Simulation summary

PET-OMAD-S+D3(BJ) (machine-learned potential) gives cubic ZnS ((111) in-plane biaxial strain of -1%) (remark: without LO-TO splitting) an ω_max(Γ) of 300 1/cm. Experiment gives unstrained ZnS (F-43m) a highest zone-centre phonon of 277 cm⁻¹ (Raman scattering at room temperature).
PBEsol gives RuPt [P4/mmm] (-0.8% biaxial strain in the (001) plane) (remark: without LO-TO splitting) an ω_max(Γ) of 214 1/cm.
PBE predicts that trigonal PbHgSeTe [No. 156] (remark: without LO-TO splitting) has an ω_max(Γ) of 138 1/cm.
PBE predicts that Ga3AlN4 [P3m1] (remark: without LO-TO splitting) has an ω_max(Γ) of 740 1/cm.
rigid-ion Morse (force field) predicts that rhombohedral ordered Mg0.5Zn0.5O [No. 160] (+1.5% equibiaxial strain in (0001), other strain components zero) (remark: without LO-TO splitting) has an ω_max(Γ) of 623 1/cm.
SevenNet-l3i5 (machine-learned potential) predicts that Co6GeSi5 [Pmm2] (remark: without LO-TO splitting) has an ω_max(Γ) of 401 1/cm.
PET-MAD-S 1.6 (machine-learned potential) predicts that rhombohedral BAlSb2 [No. 160] (remark: without LO-TO splitting) has an ω_max(Γ) of 550 1/cm.
r2SCAN predicts that orthorhombic In3PAs2 [No. 25] ((001) in-plane biaxial strain of -2%) (remark: without LO-TO splitting) has an ω_max(Γ) of 328 1/cm.